Relaxed structures from a DFT study of Pd on Dy's site in Dy2O3 (Ia-3)

They can include metastable forms and reference structures, such as a clean host or a free molecule. Learned potentials proposed many of the starting structures, and made any amorphous part.

A periodic cell (Dy63O96Pd, charge +2, atomic moments summing to 0.9 μB), relaxed in r2SCAN:
160
Lattice="-10.5989 -10.5989 0 -10.5989 0 -10.5989 0 -10.5989 -10.5989" pbc="T T T"
O -11.96 -11.881 -20.315
O -14.842 -14.387 -19.837
O -17.281 -16.95 -19.703
Dy -13.583 -15.886 -18.55
Dy -12.871 -10.617 -18.56
Dy -15.901 -13.247 -18.209
Dy -10.56 -7.953 -18.214
O -17.274 -14.851 -17.391
O -14.512 -11.641 -17.411
O -9.222 -9.56 -17.384
O -16.95 -19.704 -17.283
O -14.851 -17.392 -17.275
O -11.643 -12.102 -17.314
O -14.407 -14.527 -16.951
O -12.097 -9.229 -17.006
O -19.704 -17.282 -16.949
Dy -13.247 -18.21 -15.902
Dy -15.898 -15.897 -15.898
Dy -18.549 -13.584 -15.886
Dy -13.252 -12.914 -15.906
Dy -10.6 -10.603 -15.895
Dy -7.945 -8.292 -15.883
O -12.102 -14.537 -14.855
O -9.112 -11.97 -14.857
O -14.397 -9.229 -14.856
O -14.388 -19.838 -14.841
O -17.391 -17.275 -14.849
O -11.639 -17.414 -14.51
O -16.95 -14.408 -14.526
O -14.855 -12.101 -14.534
O -9.561 -9.108 -14.53
O -11.644 -6.798 -14.533
O -14.525 -16.951 -14.408
O -9.23 -14.856 -14.398
O -19.837 -14.842 -14.386
O -11.973 -11.649 -14.42
O -6.665 -9.553 -14.4
Dy -15.885 -18.55 -13.583
Dy -10.603 -13.252 -13.589
Dy -13.588 -10.604 -13.252
Dy -12.905 -5.315 -13.253
Dy -18.21 -15.901 -13.247
Dy -12.914 -15.906 -13.25
Dy -8.293 -10.6 -13.246
Dy -2.987 -10.639 -13.244
Dy -10.62 -18.563 -12.868
Dy -15.905 -13.252 -12.914
Dy -5.315 -13.254 -12.903
Dy -10.599 -7.951 -12.904
O -9.229 -17.01 -12.096
O -14.535 -14.858 -12.101
O -17.31 -11.644 -12.103
O -6.668 -11.636 -12.089
O -11.973 -9.555 -12.096
O -9.227 -6.342 -12.085
O -11.882 -20.316 -11.956
O -11.648 -14.421 -11.974
O -9.555 -12.097 -11.973
O -14.857 -9.113 -11.97
O -4.189 -9.101 -11.968
O -6.34 -6.8 -11.967
O -11.639 -3.817 -11.976
O -20.31 -11.959 -11.886
O -12.102 -17.315 -11.645
O -17.413 -14.512 -11.639
O -6.799 -14.532 -11.644
O -14.419 -11.975 -11.648
O -3.815 -11.976 -11.637
O -9.101 -9.225 -11.643
O -12.09 -6.669 -11.637
Dy -7.954 -18.21 -10.558
Dy -10.602 -15.895 -10.599
Dy -13.251 -13.589 -10.603
Dy -18.563 -12.869 -10.624
Dy -7.952 -12.905 -10.597
Dy -15.894 -10.602 -10.604
Dy -10.599 -10.599 -10.598
Dy -5.303 -10.596 -10.594
Dy -13.246 -8.293 -10.6
Dy -2.635 -8.329 -10.574
Dy -7.947 -7.608 -10.594
Dy -10.595 -5.303 -10.599
Dy -5.3 -5.299 -10.598
Dy -13.244 -2.988 -10.639
O -9.108 -14.529 -9.56
O -12.097 -11.973 -9.554
O -17.383 -9.222 -9.56
O -14.399 -6.665 -9.553
O -3.785 -6.686 -9.558
O -9.096 -3.883 -9.553
O -6.779 -9.223 -9.55
O -0.888 -9.238 -9.312
O -9.559 -17.381 -9.222
O -14.858 -14.397 -9.23
O -17.009 -12.096 -9.23
O -6.341 -12.085 -9.227
O -11.643 -9.1 -9.224
O -9.55 -6.777 -9.223
O -9.316 -0.881 -9.241
O -11.971 -14.856 -9.113
O -9.225 -11.643 -9.1
O -14.53 -9.562 -9.108
O -3.887 -9.554 -9.094
O -6.663 -6.34 -9.096
O -11.969 -4.188 -9.101
Dy -10.599 -13.247 -8.293
Dy -15.883 -7.944 -8.294
Dy -5.293 -7.946 -8.283
Dy -10.578 -2.635 -8.33
Dy -18.211 -10.559 -7.954
Dy -12.905 -10.598 -7.951
Dy -2.988 -5.296 -7.95
Dy -8.293 -15.883 -7.945
Dy -7.608 -10.594 -7.945
Dy -8.284 -5.292 -7.947
Dy -10.594 -7.945 -7.608
Dy -5.312 -2.647 -7.614
O -14.534 -11.644 -6.797
O -9.224 -9.549 -6.778
O -1.361 -6.355 -6.811
O -11.968 -6.341 -6.798
O -6.673 -4.246 -6.79
O -9.554 -14.399 -6.665
O -11.637 -12.09 -6.668
O -6.342 -9.097 -6.663
O -4.247 -6.789 -6.672
O -9.559 -3.784 -6.687
O -6.811 -1.36 -6.356
O -6.8 -11.968 -6.341
O -12.086 -9.228 -6.341
O -9.096 -6.661 -6.341
O -3.807 -3.922 -6.348
Dy -13.253 -12.905 -5.315
Dy -10.598 -10.595 -5.303
Dy -5.299 -10.599 -5.298
Dy -7.945 -8.284 -5.292
Dy -2.648 -7.613 -5.311
Dy -10.599 -5.299 -5.298
Dy -5.3 -5.3 -5.3
Dy 0 -5.299 -5.299
Dy -7.951 -2.988 -5.295
Dy -5.301 0 -5.299
O -9.101 -11.969 -4.192
O -6.791 -6.671 -4.246
O -1.495 -3.916 -4.248
O -9.554 -9.095 -3.884
O -6.347 -3.806 -3.923
O -4.248 -1.494 -3.915
O -11.976 -11.638 -3.814
O -6.685 -9.556 -3.786
O -3.923 -6.347 -3.807
Dy -10.638 -13.244 -2.984
Dy -5.296 -7.95 -2.988
Dy -8.327 -10.58 -2.637
Dy -7.614 -5.311 -2.647
O -3.917 -4.248 -1.494
O -6.355 -6.81 -1.36
O -9.238 -9.317 -0.882
Dy -5.3 -5.299 0.001
Pd 0 0 0

A periodic cell (Dy63O96Pd, charge +3), relaxed in r2SCAN with forces of up to 0.18 eV/Å left:
160
Lattice="-10.5989 -10.5989 0 -10.5989 0 -10.5989 0 -10.5989 -10.5989" pbc="T T T"
O -12.037 -11.79 -20.279
O -14.849 -14.377 -19.833
O -17.289 -16.944 -19.704
Dy -13.596 -15.889 -18.549
Dy -12.945 -10.586 -18.543
Dy -15.925 -13.247 -18.205
Dy -10.573 -7.934 -18.223
O -9.23 -9.642 -17.505
O -17.294 -14.838 -17.376
O -11.654 -12.096 -17.355
O -14.543 -11.633 -17.407
O -16.936 -19.728 -17.31
O -14.854 -17.395 -17.288
O -19.713 -17.314 -16.964
O -14.417 -14.526 -16.956
O -12.094 -9.222 -17.01
Dy -13.25 -18.204 -15.905
Dy -15.902 -15.906 -15.916
Dy -10.609 -15.888 -15.907
Dy -18.55 -13.586 -15.86
Dy -13.249 -12.911 -15.925
Dy -10.601 -10.619 -15.92
Dy -7.943 -8.31 -15.901
Dy -10.591 -5.336 -15.913
O -17.404 -17.302 -14.884
O -12.102 -14.519 -14.87
O -9.114 -11.969 -14.87
O -14.409 -9.227 -14.854
O -14.385 -19.841 -14.845
O -9.564 -9.103 -14.573
O -11.646 -17.396 -14.533
O -16.953 -14.43 -14.531
O -14.843 -12.103 -14.547
O -11.653 -6.798 -14.527
O -14.535 -16.948 -14.414
O -19.842 -14.882 -14.393
O -9.235 -14.855 -14.41
O -11.971 -11.638 -14.447
O -6.675 -9.565 -14.426
Dy -15.896 -18.563 -13.609
Dy -10.605 -13.245 -13.597
Dy -18.198 -15.954 -13.276
Dy -12.913 -15.886 -13.268
Dy -13.574 -10.597 -13.265
Dy -8.301 -10.605 -13.254
Dy -3.023 -10.642 -13.238
Dy -12.917 -5.331 -13.237
Dy -15.853 -13.275 -12.957
Dy -10.638 -18.505 -12.883
Dy -5.332 -13.252 -12.898
Dy -10.594 -7.958 -12.915
O -9.24 -16.984 -12.093
O -14.512 -14.855 -12.105
O -17.313 -11.722 -12.066
O -6.687 -11.636 -12.091
O -11.97 -9.547 -12.099
O -9.229 -6.336 -12.084
O -11.981 -20.213 -11.962
O -11.647 -14.4 -11.975
O -9.563 -12.091 -11.977
O -14.845 -9.11 -11.966
O -4.246 -9.106 -11.981
O -6.343 -6.834 -11.982
O -11.616 -3.779 -11.952
O -12.13 -17.278 -11.654
O -17.326 -14.606 -11.686
O -14.407 -11.975 -11.666
O -9.104 -9.223 -11.66
O -6.806 -14.527 -11.639
O -3.843 -11.968 -11.632
O -12.081 -6.659 -11.632
O -20.203 -11.982 -11.161
Dy -7.968 -18.191 -10.555
Dy -15.847 -15.96 -10.617
Dy -10.619 -15.877 -10.594
Dy -5.31 -15.887 -10.6
Dy -13.249 -13.585 -10.594
Dy -7.968 -12.9 -10.592
Dy -15.847 -10.587 -10.614
Dy -10.599 -10.6 -10.597
Dy -5.34 -10.591 -10.585
Pd -0.192 -10.409 -10.585
Dy -13.228 -8.292 -10.594
Dy -2.735 -8.261 -10.599
Dy -7.95 -7.614 -10.594
Dy -10.583 -5.322 -10.596
Dy -13.279 -2.961 -10.636
Dy -18.259 -13.095 -10.547
O -9.36 -1 -9.718
O -17.376 -9.226 -9.591
O -14.4 -6.661 -9.565
O -9.119 -14.521 -9.545
O -12.101 -11.968 -9.535
O -6.811 -9.22 -9.524
O -3.8 -6.673 -9.517
O -9.071 -3.89 -9.528
O -1.016 -9.106 -9.333
O -9.567 -17.372 -9.222
O -14.881 -14.405 -9.233
O -16.945 -12.097 -9.18
O -6.362 -12.084 -9.214
O -11.638 -9.099 -9.212
O -9.553 -6.78 -9.215
O -11.982 -14.847 -9.1
O -9.237 -11.636 -9.094
O -14.519 -9.563 -9.103
O -3.937 -9.526 -9.097
O -6.665 -6.335 -9.109
O -11.974 -4.174 -9.098
Dy -10.602 -13.24 -8.276
Dy -15.868 -7.923 -8.319
Dy -5.323 -7.942 -8.253
Dy -10.626 -2.691 -8.337
Dy -8.298 -15.874 -7.944
Dy -12.886 -10.593 -7.932
Dy -7.628 -10.596 -7.928
Dy -18.095 -10.522 -7.921
Dy -8.276 -5.314 -7.927
Dy -2.99 -5.292 -7.932
Dy -10.592 -7.955 -7.59
Dy -5.271 -2.671 -7.567
O -14.507 -11.647 -6.778
O -1.363 -6.358 -6.81
O -11.972 -6.342 -6.814
O -6.668 -4.254 -6.78
O -9.23 -9.565 -6.733
O -4.253 -6.787 -6.653
O -9.571 -3.775 -6.705
O -9.557 -14.4 -6.643
O -11.615 -12.082 -6.626
O -6.359 -9.093 -6.633
O -6.829 -11.962 -6.306
O -12.066 -9.234 -6.301
O -9.096 -6.668 -6.329
O -3.789 -3.925 -6.321
O -6.789 -1.363 -6.349
Dy -13.25 -12.898 -5.303
Dy -5.307 -10.599 -5.291
Dy -7.955 -8.277 -5.269
Dy -2.654 -7.616 -5.304
Dy -5.301 -5.302 -5.277
Dy -7.954 -2.99 -5.295
Dy -5.281 -0.014 -5.281
Dy -10.597 -10.583 -5.25
O -6.785 -6.674 -4.233
O -1.474 -3.927 -4.243
O -9.093 -11.986 -3.976
O -6.357 -3.802 -3.919
O -4.25 -1.497 -3.91
O -11.97 -11.66 -3.755
O -9.536 -9.1 -3.846
O -3.918 -6.343 -3.788
O -6.687 -9.562 -3.733
Dy -10.691 -13.355 -3.04
Dy -5.286 -7.933 -2.971
Dy -8.251 -10.518 -2.586
Dy -7.622 -5.302 -2.646
O -3.909 -4.236 -1.484
O -6.365 -6.807 -1.354
O -9.33 -9.274 -0.894

A periodic cell (Dy31O48Pd, charge -2, atomic moments summing to 1 μB), relaxed in r2SCAN with forces of up to 0.11 eV/Å left:
80
Lattice="0 0 -10.5989 0 10.5989 0 10.5989 0 0" pbc="T T T"
Dy 2.619 8.318 -10.584
O 3.789 1.388 -9.561
O 6.779 3.935 -9.587
O 1.483 6.645 -9.595
O 8.906 9.197 -9.43
O 1.059 3.804 -9.236
O 6.345 6.797 -9.25
O 4.295 9.118 -9.247
O 6.617 1.042 -9.12
O 9.35 1.718 -9.086
O 3.942 4.284 -9.106
O 9.207 6.326 -9.145
O 1.464 9.387 -8.969
Dy 5.291 2.654 -8.318
Dy 10.572 7.984 -8.308
Dy 8.292 0.08 -7.975
Dy 2.3 5.312 -7.983
Dy 7.607 5.291 -7.985
Dy 2.969 10.594 -7.982
Dy 10.585 2.664 -7.627
Dy 5.318 7.975 -7.634
O 1.378 1.068 -6.824
O 9.221 4.289 -6.788
O 3.93 6.361 -6.827
O 6.671 9.577 -6.801
O 4.262 1.521 -6.681
O 6.347 3.807 -6.688
O 1.028 6.798 -6.699
O 9.55 9.122 -6.678
O 6.796 6.676 -6.373
O 3.817 9.236 -6.36
O 9.12 1.398 -6.286
O 1.521 3.961 -6.348
Dy 0.003 0.012 -5.326
Dy 5.302 0.017 -5.324
Dy 2.644 2.315 -5.324
Dy 7.964 3.006 -5.296
Dy 0.007 5.302 -5.311
Dy 5.297 5.309 -5.323
Dy 2.637 7.62 -5.339
Dy 7.949 8.311 -5.33
O 6.792 1.384 -4.269
O 3.799 3.945 -4.272
O 9.094 6.671 -4.284
O 1.476 9.222 -4.33
O 1.031 1.505 -3.99
O 4.249 6.809 -3.959
O 6.331 9.102 -3.957
O 9.57 3.813 -3.93
O 9.211 9.558 -3.855
O 3.931 1.053 -3.845
O 6.665 4.265 -3.819
O 1.374 6.358 -3.837
Dy 5.287 2.648 -3.01
Dy 10.582 7.976 -3.016
Dy 2.314 0.005 -2.663
Dy 2.986 5.328 -2.658
Dy 8.306 5.29 -2.661
Dy 7.615 10.586 -2.652
Dy 0.045 2.599 -2.289
Dy 5.289 7.962 -2.323
O 9.182 1.099 -1.577
O 1.371 4.315 -1.509
O 6.668 6.344 -1.526
O 1.198 8.999 -1.513
O 3.948 9.569 -1.514
O 6.313 1.483 -1.41
O 4.267 3.834 -1.398
O 9.56 6.768 -1.41
O 1.705 1.512 -1.262
O 9.109 3.924 -1.064
O 3.81 6.689 -1.056
O 6.763 9.22 -1.075
Pd 10.144 9.995 -0.465
Dy 5.291 0.014 -0.018
Dy 7.975 2.295 -0.016
Dy 2.65 2.995 -0.035
Dy 5.297 5.312 -0.018
Dy 10.596 5.293 -0.016
Dy 7.96 7.625 -0.043

A periodic cell (Dy31O48Pd, charge +3), relaxed in HSE06 with forces of up to 0.40 eV/Å left:
80
Lattice="0 0 -10.5989 0 10.5989 0 10.5989 0 0" pbc="T T T"
Pd 10.416 0.188 -10.591
Dy 2.627 2.994 -10.561
Dy 2.927 8.102 -10.557
O 9.182 9.438 -9.705
O 1.229 9.615 -9.749
O 3.81 1.377 -9.573
O 6.816 3.933 -9.54
O 1.521 6.711 -9.538
O 9.628 1.483 -9.359
O 6.325 6.822 -9.255
O 1.035 3.844 -9.221
O 4.234 9.109 -9.182
O 6.678 1.062 -9.104
O 3.92 4.265 -9.122
O 9.219 6.442 -9.1
Dy 5.309 2.683 -8.29
Dy 10.582 7.928 -8.347
Dy 8.291 0.018 -7.945
Dy 3.081 0.076 -7.916
Dy 2.32 5.308 -7.93
Dy 7.608 5.321 -7.947
Dy 0.038 2.656 -7.623
Dy 5.308 7.931 -7.578
O 1.369 0.952 -6.855
O 9.239 4.244 -6.845
O 3.915 6.36 -6.778
O 6.683 9.566 -6.813
O 4.25 1.48 -6.685
O 6.348 3.808 -6.681
O 1.027 6.839 -6.69
O 9.583 9.113 -6.73
O 9.134 1.369 -6.383
O 1.498 3.889 -6.358
O 6.805 6.674 -6.341
O 3.778 9.248 -6.327
Dy 2.652 2.299 -5.286
Dy 7.951 2.985 -5.325
Dy 0 5.278 -5.335
Dy 5.299 5.291 -5.307
Dy 2.644 7.621 -5.269
Dy 7.957 8.299 -5.342
Dy 0.009 10.593 -5.283
Dy 5.316 10.588 -5.285
O 6.818 1.356 -4.258
O 3.809 3.892 -4.279
O 9.12 6.682 -4.268
O 1.505 9.221 -4.007
O 1.053 1.502 -3.895
O 9.55 3.793 -3.944
O 4.236 6.772 -3.938
O 6.37 9.093 -3.942
O 3.913 1.022 -3.762
O 6.676 4.253 -3.807
O 1.35 6.32 -3.808
O 9.238 9.547 -3.809
Dy 10.513 7.856 -3.052
Dy 5.32 2.649 -3.001
Dy 2.985 5.237 -2.686
Dy 8.279 5.284 -2.672
Dy 7.6 10.559 -2.66
Dy 2.336 0.081 -2.593
Dy 5.317 7.92 -2.365
Dy 10.559 2.674 -2.294
O 1.354 4.214 -1.499
O 6.709 6.364 -1.507
O 3.873 9.486 -1.48
O 9.242 0.955 -1.353
O 6.372 1.49 -1.385
O 4.235 3.742 -1.375
O 9.585 6.826 -1.367
O 9.079 3.929 -1.052
O 3.862 6.587 -1.097
O 6.753 9.228 -1.064
O 1.251 1.307 -0.888
O 0.984 9.232 -0.557
Dy 5.311 0.019 -0.014
Dy 7.894 2.329 -0.003
Dy 5.35 5.243 -0.034
Dy 10.594 5.299 -0.003
Dy 7.931 7.649 -0.043

A periodic cell (Dy31O48Pd, charge +2, net moment 1 μB), relaxed in HSE06 with forces of up to 0.10 eV/Å left:
80
Lattice="0 0 -10.5989 0 10.5989 0 10.5989 0 0" pbc="T T T"
Pd 10.59 0.001 -10.598
Dy 7.955 2.27 -10.569
Dy 10.588 5.301 -10.598
Dy 2.65 3.011 -10.537
O 9.272 9.393 -9.83
O 3.801 1.379 -9.574
O 6.816 3.924 -9.554
O 1.492 6.715 -9.563
O 9.723 1.351 -9.323
O 1.247 9.75 -9.261
O 1.032 3.842 -9.216
O 6.344 6.822 -9.247
O 4.172 9.111 -9.231
O 6.696 1.04 -9.094
O 3.91 4.251 -9.1
O 9.225 6.446 -9.106
Dy 5.31 2.662 -8.284
Dy 0.036 7.966 -8.323
Dy 8.313 0 -7.951
Dy 2.969 0.048 -7.95
Dy 2.301 5.326 -7.935
Dy 7.61 5.325 -7.946
Dy 0.041 2.648 -7.616
Dy 5.271 7.955 -7.618
O 1.367 1.043 -6.758
O 9.236 4.248 -6.82
O 3.911 6.358 -6.787
O 6.67 9.564 -6.823
O 4.233 1.5 -6.681
O 6.343 3.812 -6.681
O 1.023 6.837 -6.687
O 9.549 9.111 -6.74
O 9.091 1.369 -6.409
O 6.777 6.68 -6.355
O 3.766 9.247 -6.351
O 1.492 3.929 -6.345
Dy 5.291 0.002 -5.299
Dy 10.589 0.001 -5.3
Dy 2.647 2.315 -5.272
Dy 7.935 2.986 -5.319
Dy 5.29 5.302 -5.298
Dy 10.589 5.301 -5.299
Dy 2.644 7.616 -5.281
Dy 7.932 8.288 -5.325
O 9.087 6.673 -4.253
O 6.814 1.356 -4.245
O 3.804 3.922 -4.243
O 1.489 9.233 -4.189
O 1.029 1.489 -3.856
O 9.555 3.764 -3.91
O 4.235 6.79 -3.917
O 6.346 9.102 -3.917
O 3.91 1.038 -3.777
O 6.669 4.244 -3.811
O 1.344 6.355 -3.776
O 9.212 9.56 -3.838
Dy 5.308 2.647 -2.978
Dy 10.538 7.955 -2.982
Dy 2.97 5.276 -2.652
Dy 8.277 5.279 -2.662
Dy 2.269 0.001 -2.649
Dy 7.609 10.552 -2.646
Dy 10.541 2.637 -2.276
Dy 5.27 7.94 -2.314
O 1.354 4.154 -1.491
O 6.67 6.352 -1.498
O 3.882 9.562 -1.504
O 6.408 1.493 -1.365
O 4.237 3.782 -1.35
O 9.548 6.761 -1.381
O 9.331 0.852 -1.337
O 0.859 9.251 -1.275
O 9.086 3.886 -1.036
O 3.763 6.678 -1.044
O 6.775 9.223 -1.024
O 1.308 1.208 -0.764
Dy 7.932 7.595 -0.061
Dy 5.289 0.002 0
Dy 5.291 5.303 0.001
Dy 2.625 8.331 -0.028

A periodic cell (Dy31O48Pd, charge +1), relaxed in HSE06 with forces of up to 0.12 eV/Å left:
80
Lattice="0 0 -10.5989 0 10.5989 0 10.5989 0 0" pbc="T T T"
Dy 5.293 0 -10.597
Pd 10.59 0.003 -10.597
Dy 7.969 2.256 -10.571
Dy 2.628 2.982 -10.554
Dy 5.289 5.3 -10.598
O 9.242 9.329 -9.734
O 3.822 1.38 -9.56
O 6.818 3.921 -9.557
O 1.492 6.715 -9.565
O 9.724 1.351 -9.325
O 1.262 9.736 -9.251
O 1.029 3.833 -9.218
O 6.344 6.825 -9.245
O 4.179 9.108 -9.233
O 6.703 1.035 -9.095
O 3.913 4.252 -9.096
O 9.223 6.41 -9.107
Dy 5.311 2.659 -8.29
Dy 0.016 7.981 -8.342
Dy 2.97 0.046 -7.96
Dy 7.606 5.322 -7.952
Dy 8.332 10.571 -7.98
Dy 2.298 5.324 -7.942
Dy 0.035 2.639 -7.617
Dy 5.271 7.955 -7.617
O 1.369 1.04 -6.768
O 9.233 4.245 -6.824
O 3.912 6.356 -6.789
O 6.669 9.56 -6.825
O 4.24 1.504 -6.676
O 6.344 3.811 -6.677
O 1.031 6.83 -6.679
O 9.558 9.1 -6.712
O 9.095 1.366 -6.41
O 6.779 6.679 -6.351
O 3.764 9.244 -6.355
O 1.493 3.925 -6.349
Dy 5.287 0.001 -5.299
Dy 10.589 0.004 -5.297
Dy 2.645 2.308 -5.278
Dy 7.944 2.982 -5.316
Dy 5.288 5.3 -5.299
Dy 10.59 5.301 -5.3
Dy 2.637 7.617 -5.278
Dy 7.934 8.293 -5.322
O 6.813 1.355 -4.244
O 3.799 3.922 -4.245
O 9.088 6.677 -4.249
O 1.482 9.234 -4.19
O 1.023 1.506 -3.884
O 9.549 3.775 -3.92
O 4.237 6.79 -3.92
O 6.34 9.099 -3.922
O 3.91 1.044 -3.77
O 6.668 4.249 -3.81
O 1.344 6.356 -3.774
O 9.21 9.56 -3.83
Dy 5.311 2.649 -2.982
Dy 10.547 7.963 -2.977
Dy 8.282 5.278 -2.654
Dy 2.245 0.028 -2.621
Dy 2.972 5.282 -2.646
Dy 7.612 10.558 -2.637
Dy 10.56 2.621 -2.256
Dy 5.266 7.946 -2.306
O 1.356 4.19 -1.493
O 6.666 6.351 -1.501
O 3.876 9.57 -1.5
O 6.398 1.494 -1.365
O 4.234 3.775 -1.355
O 9.549 6.77 -1.378
O 9.318 0.867 -1.348
O 0.855 9.254 -1.27
O 9.087 3.888 -1.031
O 3.763 6.68 -1.041
O 6.759 9.222 -1.04
O 1.34 1.274 -0.865
Dy 10.59 5.301 -0.001
Dy 7.951 7.623 -0.042
Dy 2.61 8.342 -0.028

A periodic cell (Dy31O48Pd, net moment 1 μB), relaxed in HSE06:
80
Lattice="0 0 -10.5989 0 10.5989 0 10.5989 0 0" pbc="T T T"
Dy 2.619 2.969 -10.57
Dy 2.607 8.336 -10.577
O 9.23 9.297 -9.689
O 3.811 1.375 -9.552
O 6.804 3.921 -9.565
O 1.496 6.667 -9.563
O 9.673 1.392 -9.329
O 1.036 3.818 -9.22
O 6.349 6.813 -9.239
O 4.251 9.106 -9.23
O 6.702 1.039 -9.11
O 3.917 4.244 -9.099
O 9.219 6.383 -9.114
O 1.404 9.536 -9.049
Dy 5.314 2.649 -8.295
Dy 0.027 7.972 -8.314
Dy 7.611 5.308 -7.965
Dy 8.34 10.578 -8.005
Dy 2.982 0.011 -7.947
Dy 2.305 5.308 -7.943
Dy 0.021 2.63 -7.632
Dy 5.292 7.956 -7.613
O 1.373 1.049 -6.771
O 9.234 4.243 -6.821
O 3.918 6.353 -6.789
O 6.678 9.565 -6.824
O 4.256 1.516 -6.658
O 6.346 3.81 -6.676
O 1.038 6.803 -6.666
O 9.551 9.102 -6.697
O 9.097 1.365 -6.399
O 6.79 6.669 -6.352
O 1.485 3.92 -6.349
O 3.791 9.233 -6.337
Dy 5.29 0.002 -5.299
Dy 10.589 0.002 -5.299
Dy 2.643 2.308 -5.279
Dy 7.945 2.982 -5.313
Dy 5.29 5.301 -5.299
Dy 10.589 5.301 -5.299
Dy 2.634 7.62 -5.285
Dy 7.936 8.294 -5.318
O 6.789 1.369 -4.26
O 3.789 3.933 -4.246
O 9.095 6.683 -4.249
O 1.482 9.237 -4.199
O 1.028 1.499 -3.901
O 9.541 3.799 -3.931
O 4.233 6.792 -3.921
O 6.323 9.086 -3.94
O 3.901 1.037 -3.773
O 6.661 4.249 -3.808
O 1.346 6.359 -3.777
O 9.207 9.553 -3.826
Dy 5.287 2.646 -2.984
Dy 10.558 7.972 -2.966
Dy 8.274 5.295 -2.654
Dy 7.597 10.591 -2.651
Dy 2.24 0.025 -2.593
Dy 2.968 5.295 -2.633
Dy 10.552 2.63 -2.284
Dy 5.266 7.953 -2.303
O 9.176 1.066 -1.548
O 1.361 4.219 -1.483
O 6.662 6.358 -1.498
O 3.877 9.563 -1.487
O 6.329 1.496 -1.368
O 4.23 3.789 -1.359
O 9.544 6.784 -1.378
O 0.907 9.21 -1.268
O 9.083 3.936 -1.035
O 3.775 6.681 -1.033
O 6.768 9.227 -1.046
O 1.349 1.305 -0.908
Dy 5.289 0.002 0
Pd 10.589 0.002 0.001
Dy 7.972 2.266 -0.02
Dy 5.289 5.301 0.001
Dy 10.589 5.301 0.001
Dy 7.96 7.633 -0.028

A periodic cell (Dy31O48Pd, charge -1, net moment 2 μB), relaxed in HSE06:
80
Lattice="0 0 -10.5989 0 10.5989 0 10.5989 0 0" pbc="T T T"
Dy 2.645 2.972 -10.594
O 6.812 3.919 -9.561
O 1.506 6.668 -9.563
O 3.822 1.374 -9.549
O 9.09 9.21 -9.544
O 9.555 1.514 -9.215
O 1.06 3.809 -9.221
O 6.357 6.795 -9.232
O 4.271 9.105 -9.227
O 6.68 1.033 -9.103
O 3.944 4.256 -9.092
O 9.236 6.333 -9.11
O 1.394 9.541 -9.082
Dy 5.318 2.643 -8.294
Dy 0.009 7.983 -8.324
Dy 2.986 0.001 -7.964
Dy 2.314 5.306 -7.952
Dy 7.624 5.291 -7.959
Dy 8.333 10.597 -7.987
Dy 0.014 2.632 -7.623
Dy 5.312 7.956 -7.614
O 1.387 1.047 -6.786
O 9.242 4.248 -6.799
O 3.94 6.346 -6.799
O 6.686 9.557 -6.804
O 4.268 1.503 -6.664
O 6.358 3.797 -6.668
O 1.047 6.8 -6.676
O 9.571 9.099 -6.671
O 6.807 6.664 -6.351
O 9.119 1.368 -6.337
O 1.517 3.931 -6.34
O 3.809 9.229 -6.347
Dy 2.657 2.303 -5.29
Dy 7.969 2.982 -5.297
Dy 0.009 5.296 -5.3
Dy 5.309 5.296 -5.3
Dy 2.648 7.61 -5.303
Dy 7.96 8.289 -5.309
Dy 0.01 10.595 -5.3
Dy 5.309 10.595 -5.3
O 6.809 1.363 -4.252
O 9.101 6.661 -4.259
O 1.499 9.223 -4.262
O 3.81 3.928 -4.249
O 1.046 1.493 -3.928
O 9.57 3.792 -3.923
O 4.259 6.795 -3.932
O 6.349 9.088 -3.935
O 3.931 1.034 -3.796
O 6.677 4.246 -3.801
O 1.376 6.344 -3.8
O 9.23 9.545 -3.813
Dy 5.305 2.635 -2.986
Dy 0.004 7.96 -2.977
Dy 2.993 5.301 -2.64
Dy 8.304 5.286 -2.648
Dy 2.285 10.594 -2.612
Dy 7.631 10.59 -2.636
Dy 0.01 2.609 -2.276
Dy 5.299 7.949 -2.306
O 9.223 1.051 -1.518
O 1.382 4.258 -1.49
O 6.674 6.336 -1.507
O 3.937 9.559 -1.497
O 6.347 1.487 -1.372
O 4.261 3.796 -1.368
O 9.557 6.783 -1.378
O 1.062 9.078 -1.385
O 1.528 1.381 -1.055
O 6.795 9.218 -1.051
O 9.111 3.924 -1.037
O 3.805 6.673 -1.039
Dy 7.996 2.272 0
Dy 0.009 5.296 0
Dy 5.309 5.296 -0.001
Dy 7.972 7.62 -0.006
Dy 2.622 8.321 0
Pd 0.009 10.595 -0.001
Dy 5.309 10.595 0
